Simulation summary

Calculations on a (001) slab of TiSi (thickness ≈ 10 Å, C substituted for the outermost Si) with PBE yield a work function φ of 3.16 eV.

With PET-OMat-S (machine-learned potential), we obtain for a neutral Ti vacancy in TiAl2 (space group Cmcm) (36-atom cell, Ti-rich) a defect formation enthalpy ΔH_f of 2.32 eV.

Calculations on TiNbSi2 (space group Immm) with PBE yield a unit cell dimension a of 3.569 Å, a b of 4.550 Å and a unit-cell parameter c of 7.536 Å.

With PBE+D3(BJ), we obtain for Cl substituting for S (next to 3 Ti) in TiSnS4 (space group P-3m1) (1 in 16) a unit cell dimension a of 3.533 Å, a unit-cell parameter c of 11.40 Å, an average bond length at the dopant site (3 nearest neighbors) of 2.579 Å and a volumetric strain based on volume per atom of 0.521 %.

Calculations on a neutral Ru vacancy defect in LaRu₂Si₂ (space group I4/mmm, #139) (25-site supercell, all Δμ = 0 relative to the elemental phases) with PBEsol yield a defect formation enthalpy ΔH_f of 2.63 eV.

With HSE06, we obtain for Se₂SiO₆(010) surface (space group P2₁/c, #14) (6.5 Å thick film) a calculated electronic band gap of 3.80 eV.

Calculations on ferroelectric LiNbO3 (space group R3c) with SevenNet-0 (machine-learned potential) yield a mean atomic volume of 11.1 Å³ per atom. As measured, it has a volume of 10.62 Å³/atom (300 K, diffraction).

With PBEsol, we obtain for Cd₂HgSeTe₂ (space group P3m1, #156) a shear modulus (VRH average) of 13.62 GPa, a Young's modulus (Voigt–Reuss–Hill average) of 37.04 GPa, a C11 of 66.02 GPa, a C12 of 34.54 GPa, a C13 of 30.92 GPa and a C33 of 70.49 GPa.

With HSE06@PBE, we obtain for a Sb substitutional on Se in a sheet of ordered AlTe₀.₅Se₀.₅ (substituted fraction x = 1/9) a calculated largest gap near E_F of 1.376 eV, a calculated HOMO-LUMO gap of 0.776 eV, a total spin moment per cell of 1 μ_B and a maximum local spin moment of 0.198 μ_B.

Calculations on ordered Sc₀.₂₅In₀.₂₅Al₀.₅N(112̄0) surface (space group P3m1, #156) (6.6 Å thick film) with PBE yield an electron affinity χ of 3.25 eV.

Calculations on AlCu(101̄0) surface (space group R3̄m, #166) (6.4 Å thick film) with PBE yield an average distance from each atom to its closest neighbor of 2.517 Å, a distance between the top and bottom atomic planes of the slab of 5.048 Å and a shortest interatomic contact of 2.490 Å.

Calculations on SnTiSiO₆ (space group P1, #1) with MACE-MPA-0 (machine-learned potential) yield a shear modulus (VRH average) of 14.27 GPa, a Young's modulus (Voigt–Reuss–Hill average) of 35.34 GPa, a highest phonon frequency at q = 0 for the cell used in the calculation of 917.6 cm⁻¹, a mixing enthalpy with respect to C2 SnSi₂O₆ and C2 SnTi₂O₆ of 6.857 meV/atom, a Hill-averaged Poisson ratio of 0.239 and a longitudinal sound speed in the polycrystalline material of 3.610 km/s.

Calculations on ZrVC₂(110) surface (space group P4/mmm, #123) (8.9 Å thick film) with PBEsol yield an average distance from each atom to its closest neighbor of 2.110 Å, a distance between the top and bottom atomic planes of the slab of 6.725 Å and a shortest interatomic contact of 1.928 Å.

With PET-OMat-S+D3(BJ) (machine-learned potential), we obtain for WSSe (space group R3m) a mean atomic volume of 18.7 Å³ per atom.

With PET-OMat-S (machine-learned potential), we obtain for TiMoGeSi₃ (space group C2, #5) a mean atomic volume of 14.3 Å³ per atom.

Calculations on Te₈S(100) surface (space group C2, #5) (3.7 Å thick film) with PBE yield an E_vac − E_VBM of 4.70 eV.